Simulation summary

compound; space group; system; method; remark; result; experimental value
BiAsO4; P21/m; -; HSE06; -; theoretical min. direct gap 5.04 eV; -
Ca2NiSi2; C2/m; -; r2SCAN; -; mean atomic volume 20.1 Å^3/atom; -
YIn3Se6; R3; -; DD-RSH-CAM with spin-orbit coupling; -; theoretical VBM–CBM gap 1.23 eV; -
CrSi2; I4/mmm, #139; -; LDA; -; "shear modulus 187 GPa; Young's modulus E 437 GPa"; CrSi2 (P6222): shear modulus 153.3 GPa (single crystal), Young's modulus 354.6 GPa
TcP(101); Pnma, #62; -; r2SCAN; -; surface energy σ 1.53 J m⁻²; -
WTeO6; R-3; (01-12) surface; r2SCAN+U+rVV10; about 0.5 eV more on a face of like energy; "E_vac − E_VBM (semilocal DFT) 8.77 eV; electron affinity at the semilocal level 6.20 eV"; -
Cs2LiAlAsP; P-1, #2; -; r2SCAN+rVV10; -; magnetic moment 0.00 μB/atom; -
ZnInO(PO4); C2/c, #15; -; HSE06; -; theoretical min. direct gap 4.80 eV; -
InAs5O9; P-3, #147; -; r2SCAN+rVV10; -; heat of formation -1.29 eV/atom; -
CoGa2O4(110); Imma, #74; -; r2SCAN; -; surface energy σ 1.43 J m⁻²; -
Ba2Pt2ZnIn(001); P-4m2, #115; -; r2SCAN; -; surface energy σ 0.30 J m⁻²; -
Sr3LuGaO6(01-11); R-3c, #167; -; r2SCAN; -; surface energy σ 1.24 J m⁻²; -
AlB3O6(001); P21/c, #14; -; band alignment in G0W0 (on r2SCAN's bands); -; "ionisation potential of the most stable crystal face from one-shot GW 11.29 eV; depth of the G0W0 conduction band minimum below the vacuum level at the most stable surface 2.38 eV"; -
AuAl(510); C2/m, #12; -; r2SCAN; -; surface energy σ 1.00 J m⁻²; -
Sr3GeO5; P4/ncc, #130; -; an estimate of Ce³⁺'s light (r2SCAN+U ΔSCF and a learned potential's force constants); -; "estimated Ce³⁺ Stokes shift 0.39 eV; est. emission FWHM per band (Ce³⁺ doublet, 300 K) 251 meV"; -
ordered Ga0.25Al0.75Sb; R3m, #160; -; r2SCAN+rVV10; -; heat of formation -0.23 eV/atom; -
Ti2Ir; I4/mmm; (101) surface; r2SCAN; -; surface energy σ 2.56 J m⁻²; -
Ac2NiO4; I4/mmm; ion: O, by: vacancy, directions: 3; a search for hops corrected in HSE06 (with a learned potential, which alone relaxed some or all structures); here with no correction for the supercell's size; V_O diffusion barrier E_mig for transport in all three directions at the HSE06 level 0.93 eV; -
TlBiS2; C2/m; (100) surface; r2SCAN; -; surface energy σ 0.10 J m⁻²; -
FeTaO4; C2/m, #12; -; r2SCAN+U; -; minimum site-exchange energy of two unlike atoms 1.09 eV; -
MgZrS3; C2/m, #12; neutral V_S; r2SCAN+rVV10; -; change in net spin moment caused by a single vacancy 0.00 μ_B; -
CoPt2Zn; P4/mmm, #123; -; r2SCAN; -; "maximum atomic magnetic moment μ_max 2.18 μ_B; saturation magnetic polarisation J_s 0.00 T; magnitude of the spin polarization at the Fermi level 0.00 %; magnetic energy difference ΔE = E_other − E_FM (lowest-energy other order) -105.2 meV per magnetic atom"; -
RbIn31; I4/mmm, #139; -; PBEsol; -; "volumetric mass density 7.21 g/cm3; formation energy with respect to competing phases 31 meV/atom; DOS at the Fermi level 0.43 per eV per atom"; -
ScCoSi; P4/nmm, #129; -; r2SCAN; -; mean atomic volume 15.0 Å^3/atom; -